BiLi4RbCsSb (Pmm2), at 4 GPa by PET-OMat-S (machine-learned potential) (remark: without LO-TO splitting) -> highest Γ-point phonon frequency 432 1/cm
dreyerite (BVO), +0.75% biaxial strain in the (001) plane by HISS -> mean atomic volume 14.2 Å³ per atom; vs experimental value: unstrained BiVO4 (I41/amd): volume = 14.63 Å³/atom (diffraction)
Al4GaN2As3 (I-4m2) by PET-OMAD-S (machine-learned potential) -> ΔE_f -0.51 eV/atom
SnAu5 (C2) by PBEsol (remark: without LO-TO splitting) -> highest Γ-point phonon frequency 144 1/cm
GaZn2PN4 (I-4) by PBEsol -> incompressibility 197 GPa
PbHgSe2 (P-4m2), +1% biaxial strain in the (110) plane by HSE06 -> mean atomic volume 34.7 Å³ per atom
AuBa2 (P-3m1) by vdW-DF2 -> Debye temperature from elastic wave velocities 96.07 K
InLa7 (Fm-3m) by mBEEF -> ΔE_f -0.16 eV/atom